triclinic As₂CuO₆ (space group P1̄, No. 2), -0.8% [010] uniaxial strain
functional: r2SCAN+D3(BJ)
largest local magnetic moment (spin contribution): 0.641 μB
strain-induced change in total energy: 0.448 meV/atom
uniaxial stress (tension positive): -1.105 GPa

scheelite-type calcium tungstate, strained +4.5% in shear between [110] and [001]
functional: HSE06 hybrid DFT
theoretical lowest direct band-gap energy E_dir: 5.583 eV
optical transition energy (median): 10.06 eV

monoclinic As₂In₅Sb₃ (space group C2, No. 5)
functional: r2SCAN meta-GGA
volume: 32.4 A^3/atom

monoclinic C₆H₄N₂O₄ (space group P2₁/c, No. 14), at 1.5 GPa
functional: r2SCAN+D3(BJ)
volume: 9.4 A^3/atom
experiment: C6H4N2O4 (P21/c) at ambient pressure: volume 10.42 Å³/atom (diffraction)

tetragonal As₄BeMgSi₂ (space group I4̄, No. 82), ε_biax = -3% in the (001) plane
functional: mBEEF
volume: 20.3 A^3/atom

orthorhombic nickel silver copper germanide NiAgCu₁₂Ge₂ (space group Imm2, No. 44)
functional: r2SCAN meta-GGA
cell length a: 5.174 Å
unit-cell edge length b: 8.442 Å
unit-cell edge length c: 8.931 Å
density ρ: 9.147 g cm⁻³
average nearest-neighbor distance: 2.525 Å
shortest Cu–X distance (X in the first shell): 2.501 Å

orthorhombic strontium molybdate(IV)
functional: r2SCAN meta-GGA
density of states within about 0.4 eV of the Fermi energy: 0.376 states/eV per atom

rhombohedral sodium gallate (space group R3̄m, No. 166)
functional: HSE06 hybrid DFT
me*: 0.32 mₑ